First-principles data

We ran PBE on cubic Ca₂TiSnO₆ (Fm3̄m, No. 225) and found that its computed minimum direct band gap is 3.233 eV.
We ran EAM (force field) on Co (Fm-3m) and found that its K0 is 176 GPa. Experimentally, Co (Fm-3m) has a bulk modulus of 187 GPa (fcc).
We ran MACE-MPA-0 (machine-learned potential) on cubic Y₄MgZnS₈ (F4̄3m, No. 216) (+1.5% [111] uniaxial strain) and found that its volume per atom is 25 Å³ per atom.
We ran PET-OMat-S (machine-learned potential) on tetragonal HfZrCu₂Si₄ (P4mm, No. 99) and found that its lowest q = 0 optical phonon frequency ν_opt (minus sign if imaginary) is 113.3 cm^-1.
We ran PBEsol on NiAs-type MnSe (P63/mmc) (+3% biaxial strain in the (0001) plane) and found that its computed minimum direct band gap is 0.454 eV. Experiment gives MnSe (F-43m) a band gap of 3.4 eV (film).
We ran PBE on thortveitite-type indium pyrosilicate ((100) biaxial strain, ε∥ = +2.25%, ε⊥ = 0) and found that its mean nearest-neighbour distance is 1.752 Å, its shortest bond length from In to its first coordination sphere is 2.187 Å and its distance from In to its farthest first-shell neighbor is 2.311 Å.
We ran LDA on B2NP (R3m) (-2.4% biaxial strain in the (0001) plane, other dimensions held) and found that its strain energy is 18.34 meV/atom and its average in-plane stress (σxx + σyy)/2 (tensile > 0) is -14.65 GPa.
We ran PBE on monoclinic InAlO₃ (C2/m, No. 12) and found that its formation enthalpy is -2.2 eV per atom.
When TiNbSi4 (Amm2) is calculated with PET-OMAD-S (machine-learned potential), the K0 is 144 GPa.
We ran SevenNet-l3i5 (machine-learned potential) on tetragonal Ca₂In₃As₃ (P4mm, No. 99) and found that its formation enthalpy is -0.4 eV per atom.
When tetragonal RbNaCuBr₄ (I4̄m2, No. 119) is calculated with r²SCAN, the maximum spin magnetic moment on a single atom is 0.493 Bohr magnetons.
When rhombohedral Ba₂Zr₂Ti₃O₁₂ (R3̄, No. 148) is calculated with rigid-ion Morse (force field), the lowest q = 0 optical phonon frequency ν_opt (minus sign if imaginary) is 95.95 cm^-1.
We ran revPBE on Li2CdPb (Fm-3m) (on the lattice of Li2MgPb) and found that its density of states within about 0.2 eV of the Fermi energy is 0.348 states/eV per atom and its average electron speed at the Fermi level is 10.41 10⁵ m/s.
We ran HSE06 on cubic Cs₂LiGaCl₆ (Fm3̄m, No. 225) and found that its computed minimum direct band gap is 4.028 eV.
We ran MACE-MPA-0+D3(BJ) (machine-learned potential) on 2H-WSe2 (P63/mmc) (+1% biaxial strain in the (0001) plane, other dimensions held) and found that its strain energy is 2.821 meV/atom and its average in-plane stress (σxx + σyy)/2 (tensile > 0) is 2.133 GPa.
When Sc2Ni2Al (P4/mbm) is calculated with PBE, the volume per atom is 16 Å³ per atom.
We ran r²SCAN on monoclinic ordered Si₀.₅Ge₂.₅P₄ (Cc, No. 9) and found that its formation enthalpy is 0.1 eV per atom.
When hexagonal NiBN₂ (P6̄m2, No. 187) is calculated with rev-vdW-DF2 (remark: doubtful), the average electron speed at the Fermi level is 3.548 10⁵ m/s.
When rock-salt scandium(III) nitride (biaxially strained by +3% in the (001) plane) is calculated with TPSS, the computed band gap is 0.0 eV. Experiment gives unstrained ScN (Fm-3m) a band gap of 0.9 eV.
We ran PBE on trigonal Sr₂TiCrTe₆ (P3̄m1, No. 164) and found that its density of states within about 0.2 eV of the Fermi energy is 0.559 states/eV per atom, its spin polarization near the Fermi level is 8.94 % and its maximum spin magnetic moment on a single atom is 2.905 Bohr magnetons.
We ran r2SCAN+rVV10 on ZrTi3Si4 (Pmm2) and found that its density of states within about 0.2 eV of the Fermi energy is 0.427 states/eV per atom.
We ran HSE06 on trigonal CsCu₃O₂ (P3̄m1, No. 164) and found that its computed band gap is 2.8 eV.
When monoclinic PtNi₃Ge₂Si₂ (Pm, No. 6) (-1.5% [001] uniaxial strain) is calculated with PET-OMat-S (machine-learned potential), the volume per atom is 14 Å³ per atom.
When WO3 (Pm-3m) (-2.4% uniaxial strain along [111]) is calculated with PBEsol (remark: without LO-TO splitting), the highest Γ-point phonon frequency is 607 cm^-1.